crystal & symmetry & system & method & remark & result & experiment \\
\hline
Be1 Cd1 Mg1 Se4 Zn1 & I-4, tetragonal & - & MACE-MPA-0 (machine-learned potential) & - & min. optical phonon freq. at Γ (imag. as negative) 64.16 1/cm & - \\
Zn2Ge2P3Bi & C2 & - & r²SCAN & - & formation energy from the elements -0.12 eV atom⁻¹ & - \\
tetradymite-type Sb2SeTe2 & R-3m & at 1 GPa & HSE12s & - & calculated minimum vertical band gap 0.182 eV & Sb2SeTe2 (R-3m) at ambient pressure: band gap 0.34 eV (296 K, optical transmission) \\
As4 Br3 I1 Se4 & Cm, monoclinic & - & HSE06+D3(BJ) & - & incompressibility 25 GPa & - \\
Ag3BiSe4 & C2/m & - & HSE & - & formation energy from the elements -0.14 eV atom⁻¹ & - \\
cesium hexachloroantimonate(V) & R-3, rhombohedral & - & PET-OMat-S (machine-learned potential) & without LO-TO splitting & maximum zone-center phonon frequency (no LO-TO splitting) 308 1/cm & - \\
Pb4 S4 Se1 Zn1 & R3m, rhombohedral & - & GGA-PBEsol & - & electron band mass 0.77 m_e & - \\
Eu1 F1 Mn1 Sb1 & Pmmn, orthorhombic & - & GGA-PBEsol & - & V/N 19.5 Å3/atom & Eu1 F1 Mn1 Sb1 (P4/nmm): volume 21.93 Å³/atom (293 K, diffraction) \\
Cu1 Pt1 V1 W1 & Pmmm, orthorhombic & - & HSE & - & formation energy from the elements -0.05 eV atom⁻¹ & - \\
solid hydrogen peroxide (HO) & P41212, tetragonal & at 4 GPa & vdW-DF-cx & - & min. optical phonon freq. at Γ (imag. as negative) 128.4 1/cm & - \\
Fe7 Mn1 & Fm-3m, cubic & - & GGA-PBEsol & doubtful; without LO-TO splitting & maximum zone-center phonon frequency (no LO-TO splitting) 267 1/cm & - \\
TlPbGaCl6 & P3 & - & r²SCAN & without LO-TO splitting & maximum zone-center phonon frequency (no LO-TO splitting) 293 1/cm & - \\
cubic antiperovskite Ca3GeO & Pm-3m & - & GGA-PBEsol & - & formation energy from the elements -1.63 eV atom⁻¹ & - \\
hexagonal trilithium phosphide & P63/mmc, hexagonal & at 9 GPa & GW (G0W0@PBEsol) & - & calculated minimum vertical band gap 2.830 eV & - \\
C1 Ta1 Zr3 & Pm-3m, cubic & - & r²SCAN & - & formation energy from the elements -0.23 eV atom⁻¹ & - \\
LiAgGa2Te4 & I-4 & - & PET-OMAD-S (machine-learned potential) & - & V/N 29.6 Å3/atom & - \\
BaSrPt2O6 & Amm2 & - & MACE-MPA-0 (machine-learned potential) & - & min. optical phonon freq. at Γ (imag. as negative) 71.63 1/cm & - \\
V3HfCN3 & I4mm & - & HSE & - & calculated band-gap energy 0.00 eV & - \\
wurtzite cadmium(II) selenide & - & - & GGA-PBEsol & - & V/N 28.1 Å3/atom & volume 28.05 Å³/atom (diffraction) \\
Co2 Ga1 La1 & R-3m, rhombohedral & - & GGA-PBEsol & - & calculated band-gap energy 0.00 eV & - \\
A-lanthanum(III) oxide & - & +3.6% shear strain between [0001] and [11-20] & DD-PBE0 & - & calculated band-gap energy 5.67 eV & unstrained La2O3 (P-3m1): band gap 6.0 eV (approximate) \\
Cu3 Ti1 & Fm-3m, cubic & - & MACE-MPA-0 (machine-learned potential) & - & V/N 13.2 Å3/atom & - \\
Al3 Ni2 Ru1 & P4/mmm, tetragonal & - & LDA & - & calculated band-gap energy 0.00 eV & - \\
C2 Si3 & Cm, monoclinic & +1.6% biaxial strain in the (001) plane & HSE & - & density of electronic states g(E) within roughly 0.2 eV on either side of the Fermi level 0.109 states/eV per atom; strain energy per atom 5.807 meV per atom; avg. in-plane stress (+ = tension) 4.864 GPa & - \\